compound	space group	case	functional	remark	result	experimental value
tetragonal Mn₄NbP₂(001) surface	P4₂/mnm	film thickness 7.2 Å	r2SCAN+rVV10	doubtful: it includes the strain energy of another functional's geometry	surface formation energy 3.20 J m-2	-
Mg2Rh3In	P4/mmm	-	r2SCAN	-	calculated energy gap 0.00 eV	-
RuIr2Si2	P-3m1	(10-11) surface, 11.4 Å film	vdW-DF-C09	-	mean density of states in a window of roughly ±0.2 eV centred on E_F 0.617 states/eV per atom	-
monoclinic ordered MoVSe₃.₅Te₀.₅	Cm	Sc on the vanadium site (next to 4 Se and 2 Te), 1 in every 4 substituted	PET-OMat-S (machine-learned potential)	doubtful: it includes the strain energy of another functional's geometry	ΔE_sub -0.63 eV	-
monoclinic CuNiZr₂(010) surface	P2₁/m	film thickness 8.3 Å	mBEEF	-	work function Φ 3.84 eV	-
CdI₂	-	neutral Cd-site vacancy in a sheet, supercell of 36 atoms, under iodine-rich conditions	PBEsol	-	defect formation enthalpy ΔH_f 1.25 eV	-
black phosphorus (P)	-	substitutional Cl atom, 1 in every 24 substituted	SCAN+rVV10	-	calculated largest energy gap near the Fermi level 0.304 eV; calculated HOMO-LUMO energy gap ΔE_HL 0.000 eV	undoped P (black phosphorus, Cmce): band gap 0.3 eV (direct)
tetragonal Cu₉Pd₂Pt	P4/mmm	neutral Cu-site vacancy (site 1 of 4), supercell size: 48 atoms	r2SCAN	-	mean density of states in a window of roughly ±0.4 eV centred on E_F 0.399 states/eV per atom	-
monoclinic ordered AgAl₀.₇₅Ga₀.₂₅S₂	C2	-	PET-OMAD-S (machine-learned potential)	-	cell volume per atom 20.7 Å³/atom	-
rhombohedral B₄PAsSb₂(112̄0) surface	R3m	film thickness 3.5 Å	LDA	doubtful: it includes the strain energy of another functional's geometry	surface formation energy 1.15 J m-2	-
MgRuCoGe	F-43m	neutral Ge-on-Ru antisite, 32-atom cell	HISS	-	mean density of states in a window of roughly ±0.4 eV centred on E_F 0.216 states/eV per atom	-
tetragonal CoFe₆(110) surface	I4/mmm	film thickness 4.0 Å	MACE-MPA-0 (machine-learned potential)	-	surface formation energy 2.28 J m-2	-
hexagonal NiLaGe(112̄0) surface	P6₃/mmc	film thickness 6.2 Å	HISS	-	mean density of states in a window of roughly ±0.2 eV centred on E_F 0.719 states/eV per atom	-
α-V2O5	Pmmn	-	HSE06	-	calculated largest energy gap near the Fermi level 3.198 eV; calculated HOMO-LUMO energy gap ΔE_HL 3.198 eV	optical gap 2.3 eV (orthorhombic layered (Pmmn), single crystal, 300 K, transmission EELS)
orthorhombic WCr₂MnO₈	Cmmm	-	HSE06	-	largest local spin magnetic moment μ_spin 3.112 μB	-
cubic RhPSe	P2₁3	-	AM05	doubtful: it includes the strain energy of another functional's geometry	enthalpy of formation -0.70 eV/atom	-